Calculated properties

Task: estimate the optPBE-vdW result for XA-type Fe₂CoSi.
Answer: volume 11 Å³ per atom

Q: What does GGA-PBEsol give for FePdP (#129)?
A: The volume is 12 Å³ per atom.

Task: estimate the MACE-MPA-0 (machine-learned potential) result for KAuSe₂O₈ (#2).
Answer: volume 20 Å³ per atom

Task: estimate the GGA-PBEsol result for SrAuAs (P63/mmc).
Answer: volume 24 Å³ per atom

Q: What does HSE give for Pd₃Ni₃Ag₂AuSn₆ (#146)?
A: The volume is 18 Å³ per atom.

Task: estimate the PET-OMat-S (machine-learned potential) result for lanthanum (#139).
Answer: volume 37 Å³ per atom
Measurements on La (Fm-3m) find a volume of 37.03 Å³/atom (diffraction).

Task: estimate the r²SCAN result for BaRu₂Ge₂ (#70).
Answer: volume 22 Å³ per atom

Q: What does GFN1-xTB (tight binding) give for Cu₄Cl₂IBr (#82)?
A: The volume is 24 Å³ per atom.